{"compound": "tetragonal CuGaO3SSr2", "space_group": "P4/nmm, no. 129", "system": "electrons as charge carriers", "method": "r2SCAN + spin-orbit coupling", "Seebeck coefficient α for a doping density of 1e+18/cm³ at 600 K [μV/K]": -437, "Seebeck coefficient α for a doping density of 1e+19/cm³ at 600 K [μV/K]": -244, "Seebeck coefficient α for a doping density of 1e+20/cm³ at 600 K [μV/K]": -85}
{"compound": "half-Heusler HfPdSn", "method": "DFT (r2SCAN)", "wavenumber of the most intense Raman band [cm-1]": 151, "area percentage of the strongest Raman peak": 83, "Raman scattering efficiency S of the strongest mode [×10⁻⁹ per cm per sr]": 8100, "sum of the scattering efficiencies of all Raman lines [×10⁻⁹ per cm per sr]": 9800, "directionally averaged high-frequency permittivity": 17.29}
{"compound": "CaTa2O6", "space_group": "Pnma", "system": "at 600 K", "method": "DFT (r2SCAN)", "v_median of heat carriers along the axis of smallest κ [km s⁻¹]": 1.9, "median relaxation time τ of the heat carriers in the most thermally resistive direction [ps]": 5.0}
{"compound": "2H-CrSe2", "system": "T/K = 300", "method": "r2SCAN+rVV10", "phonon frequency below which 50% of the heat is carried for a grain size of 100 nm [cm-1]": 80, "phonon frequency below which 90% of the heat is carried for a grain size of 100 nm [cm-1]": 127}
{"compound": "cubic Bi5La3O12", "space_group": "I-43m, no. 217", "method": "DFT (r2SCAN)", "remark": "signs depend on the cell's orientation", "e14 [C m⁻²]": 0.03}
{"compound": "orthorhombic ClO3SeSm", "space_group": "Pnma, no. 62", "method": "DFT (r2SCAN)", "frequency ω of the strongest infrared-active mode [cm-1]": 648, "intensity of the strongest infrared line [km/mol]": 1055, "total integrated IR intensity [km/mol]": 3654, "highest polar longitudinal optical phonon frequency [cm-1]": 903}
{"compound": "tetragonal Ag3O4V", "space_group": "I-42m, no. 121", "system": "holes", "method": "r2SCAN + spin-orbit coupling", "remark": "The undoped crystal's own electrons and holes change the coefficient by 10 μV/K or more up to 10¹⁸ per cm³ at 600 K and up to 10¹⁹ at 900 K, and the second set's often at heavier doping and lower temperature too. Those values, of which some even have their sign reversed, hang on the gap, and on giving electrons and holes the same relaxation time. r2SCAN usually makes a gap too narrow. HSE06 gives these bands a gap of 1.98 eV", "maximum power factor per unit relaxation time (PF/τ) at 300 K [×10¹⁰ W/(m K² s)]": 18, "maximum power factor per unit relaxation time (PF/τ) at 600 K [×10¹⁰ W/(m K² s)]": 29, "maximum power factor per unit relaxation time (PF/τ) at 900 K [×10¹⁰ W/(m K² s)]": 31}
{"compound": "alpha-CdO4S", "space_group": "Pmn21, no. 31", "method": "DFT (r2SCAN)", "ion-clamped dielectric constant": 2.96, "ionic dielectric constant ε_ion": 5.45, "real part of the refractive index": 1.72, "optical birefringence": 0.014, "electronic zero-frequency reflectivity R(0)": 0.070, "electronic dipole polarizability [Å³ per formula unit]": 6.93}
{"compound": "triclinic FeO6Sn2Zn", "space_group": "P1, no. 1", "method": "r2SCAN+U and HSE06", "remark": "signs depend on the cell's orientation", "e11 [C m⁻²]": -0.04, "e12 [C m⁻²]": -0.11, "e13 [C m⁻²]": -0.15, "e14 [C m⁻²]": -0.05, "e15 [C m⁻²]": -0.25, "e16 [C m⁻²]": -0.02}
{"compound": "orthorhombic CrS3Sm", "space_group": "Pnma, no. 62", "method": "r2SCAN and PBEsol+U", "total (electronic + ionic) dielectric constant": 21.7}
{"compound": "orthorhombic Al2As2Ga2O9", "space_group": "Pbam, no. 55", "method": "DFT (r2SCAN)", "average self-force constant of Ga [N/m]": 366, "average self-force constant of Al [N/m]": 329, "average self-force constant of As [N/m]": 367, "average self-force constant of O [N/m]": 272}
{"compound": "orthorhombic NiTaTe5", "space_group": "Cmcm, no. 63", "system": "holes", "method": "HSE06 + spin-orbit coupling", "Seebeck coefficient α for a doping density of 1e+18/cm³ at 600 K [μV/K]": -2, "Seebeck coefficient α for a doping density of 1e+19/cm³ at 600 K [μV/K]": -2, "Seebeck coefficient α for a doping density of 1e+20/cm³ at 600 K [μV/K]": -2, "Seebeck coefficient α for a doping density of 1e+21/cm³ at 600 K [μV/K]": -4}
{"compound": "huntite-type Al3B4O12Yb", "method": "DFT (r2SCAN)", "volume per atom [Å³/atom]": 8.9, "measured": "volume 8.88 Å³/atom (diffraction)"}
{"compound": "cubic Ni3Sb4Zr3", "space_group": "I-43d, no. 220", "system": "electrons as charge carriers", "method": "HSE06 + spin-orbit coupling", "maximum power factor per unit relaxation time (PF/τ) at 300 K [×10¹⁰ W/(m K² s)]": 4.8, "maximum power factor per unit relaxation time (PF/τ) at 600 K [×10¹⁰ W/(m K² s)]": 12, "maximum power factor per unit relaxation time (PF/τ) at 900 K [×10¹⁰ W/(m K² s)]": 19}
{"compound": "monoclinic F6SiSn", "space_group": "C2/c, no. 15", "method": "DFT (r2SCAN)", "average self-force constant of Sn [N/m]": 99, "average self-force constant of Si [N/m]": 603, "average self-force constant of F [N/m]": 172}
{"compound": "orthorhombic Cu2S3Si", "space_group": "Cmc21, no. 36", "method": "r2SCAN + spin-orbit coupling", "intrinsic Seebeck coefficient at 900 K [μV/K]": -230}